DFT results

| formula | symmetry | case | method | remark | V/N [Å³/atom] | experiment |
|---|---|---|---|---|---|---|
| FeS₄Ti₂ | Fd3̄m | - | optB86b-vdW | not the ground state | 17.7 | - |
| Ni3In | P63/mmc | at 4 GPa | SevenNet-0 (machine-learned potential) | - | 12.7 | - |
| TiPt8 | I4/mmm | -1% uniaxial strain along [110] | r²SCAN | - | 15.2 | unstrained TiPt8 (I4/mmm): volume = 14.96 Å³/atom (diffraction) |
| ordered Zr₀.₅Ti₀.₅S₀.₅Se₁.₅ | Pm | - | r2SCAN+rVV10 | - | 23.2 | - |
| PdRu₈ | I4/mmm | - | GFN1-xTB (tight binding) | - | 14.3 | - |
| Mg₂PdPt₉ | P4/mmm | - | r²SCAN | - | 15.1 | - |
| SnGe2SiSe8 | P-4 | -0.5% biaxial strain in the (100) plane | HSE06 | - | 29.0 | - |
| ordered Ru₃Al₂Si₀.₅Ge₀.₅ | C2/m | +0.5% [100] uniaxial strain | r²SCAN | - | 13.1 | - |
| Al₁₂MoNb₂ | Cm | -1% [010] uniaxial strain | r²SCAN | - | 16.4 | - |
| Pd₄PtSe | C2/m | - | PBEsol | - | 15.0 | - |
| Fe₃Pt₃V₂ | Pmmm | - | MACE-MPA-0 (machine-learned potential) | - | 13.4 | - |
| ordered Hg₀.₂Zn₀.₈Se₀.₄Te₀.₆ | R3m | - | Stillinger-Weber (force field) | - | 26.9 | - |
| Ni₁₂Si₇Zr₂ | P3̄ | (112̄0) biaxial strain, ε = -2.4% | r²SCAN | - | 11.9 | - |
| Co3Ni | R-3m | - | MEAM (force field) | - | 11.0 | - |
| karrooite (MgTi2O5) | Cmcm | - | rigid-ion Morse (force field) | - | 11.7 | volume = 11.37 Å³/atom (diffraction) |
| C₆H₆O₇ | P2₁2₁2₁ | - | rVV10 | - | 9.3 | volume = 9.64 Å³/atom (292 K, diffraction) |
| Au₃BaNi₂ | P6/mmm | - | HSE06 | - | 19.1 | - |
| Al₈Ir | I4/mmm | at p = 5 GPa | HSE06 | - | 14.8 | - |
| FeO₆Pb₂Ti | Fm3̄m | - | SevenNet-0 (machine-learned potential) | - | 12.5 | - |
| Co₂Mn₃Ni₂Pt | Fmmm | - | HSE06 | doubtful: the cell isn't fully relaxed | 13.5 | - |
| Ru₃Ta₈Zn | P4/mmm | at p = 12 GPa | HSE06 | - | 15.7 | - |
| Co₃Nb₂Zn₂ | R3̄m | ferromagnetically ordered | r²SCAN | - | 14.0 | - |
| CuF₆Rh | C2/m | C2/m-ordered, unlike-pair fraction 100% | r2SCAN+rVV10 | - | 12.2 | - |
| rhombohedral AlBiO₃ | - | (112̄0) biaxial strain, ε = +0.5% | r²SCAN | - | 11.2 | - |